DFT results

Q: What does DFT (r2SCAN) give for scheelite thorium orthogermanate?
A: The calculated smallest direct band-gap energy Eg,dir is 4.88 eV.

Q: What does r²SCAN+rVV10 give for HfTa3Te2 in No. 99?
A: The heat of formation is -0.38 eV per atom.

Task: estimate the r²SCAN linear response result for Mn2OSe in No. 123 (transition: Néel).
Answer: Weiss temperature from linear-response exchange parameters -1404 K, width of the magnon spectrum calculated by linear response 91 meV and spin-wave velocity (linear response) 33.7 km/s

Task: estimate the hybrid DFT (HSE06) result for Hg7Ga11Ge7P25 in P1.
Answer: calculated smallest direct band-gap energy Eg,dir 1.55 eV

Q: What does DFT (r2SCAN) give for Th2Be2C in R-3m?
A: The calculated energy band gap is 0.00 eV.

Q: What does DFT (r2SCAN) give for YMgAu in No. 189?
A: The magnetization M is 0.00 Bohr magnetons per atom.

Q: What does r²SCAN+rVV10 give for MnVO4 in No. 109?
A: The magnetization M is 0.67 Bohr magnetons per atom.

Q: What does DFT (r2SCAN) give for Ag2AuIn4Pb2 in No. 139?
A: The shear modulus is 12 GPa and the E-modulus is 34 GPa.

Q: What does DFT-PBE give for Ti3Mn4Os2Si3 in No. 44?
A: The calculated energy band gap is 0.00 eV.

Q: What does r²SCAN+rVV10 give for AgRuF7 in P63mc?
A: The magnetization M is 0.00 Bohr magnetons per atom.

Q: What does DFT (r2SCAN) give for LiHf2Al3 in No. 166?
A: The heat of formation is -0.36 eV per atom.

Q: What does r²SCAN+DMFT on the frontier bands at 600 K, paramagnetic give for Rb4RhO4 in No. 87 (bands: r2scan, kelvin: 600)?
A: The paramagnetic DMFT energy gap in a low-energy model of the frontier bands is 4.2 eV, the long-lived local moment along one axis from paramagnetic DMFT on the frontier bands is 3 μB and the instantaneous on-site magnetic moment along a single axis from dynamical mean-field theory applied to the frontier bands is 3 μB.

In the lab, InI (Cmcm) shows a volume of 37.35 Å³/atom (diffraction).
Q: What does DFT-PBE give for InI in Cmcm?
A: The atomic volume is 39.2 Å³/atom.

Task: estimate the DFT (r2SCAN) result for LiCdGe in No. 187.
Answer: crystal density 5.50 g/cm³, formation energy with respect to competing phases 13 meV/atom, cohesive energy (E_coh) 2.39 eV per atom and N(EF) 0.16 per eV per atom

Task: estimate the r²SCAN+U result for ludwigite-type Ni2AlO2(BO3).
Answer: magnetization M 0.00 Bohr magnetons per atom

Q: What does r²SCAN+rVV10 give for SrMnTeO6 in P312?
A: The crystal density is 5.08 g/cm³, the formation energy with respect to competing phases is -65 meV/atom and the cohesive energy (E_coh) is 4.88 eV per atom.